At the r2SCAN level, a 2D form of WSe2 shows an E_vac − E_CBM of 3.70 eV.

At the PBEsol level, tetragonal CdSnO2 (space group I4mm) shows a mass per unit volume of 6.069 g/cm³, a mean NN distance of 2.167 Å, a unit-cell edge length a of 3.864 Å, a cell parameter along the c axis of 9.642 Å and a ⟨d⟩ from the Cd site to its 4 NNs of 2.277 Å.

At the PBE level, trigonal Al2NP (space group P3m1) (remark: doubtful: the k-mesh, or the interpolation on it, may be too coarse; without LO-TO splitting) shows an ω_max(Γ) of 633 cm^-1.

At the PBE level, tetragonal PbSnF2Br2 (space group P4mm) (with the lattice vectors of PbSnF2Cl2) shows a calculated bandgap of 2.03 eV.

At the PET-MAD-S 1.6 (machine-learned potential) level, cubic MgCuSn (space group F-43m) shows a mean atomic volume of 19.7 Å³/atom. Experiment gives MgCuSn (F-43m) a volume of 20.09 Å³/atom (diffraction).

According to PBE+D3(BJ), BiYO2Te (space group I4mm) (+2.4% uniaxial strain along [100], other dimensions held) (remark: doubtful) has a static dielectric constant κ of 67.2.

At the MACE-MPA-0 (machine-learned potential) level, orthorhombic KBiZr2O6 (space group Pmm2) shows a mean atomic volume of 15.1 Å³/atom.

At the PBEsol level, monoclinic ordered PbS0.375Se0.625 (space group Pm) (under biaxial strain of +1.6% in the (001) plane, other dimensions fixed) shows a calculated lowest direct band-gap energy E_dir of 0.363 eV.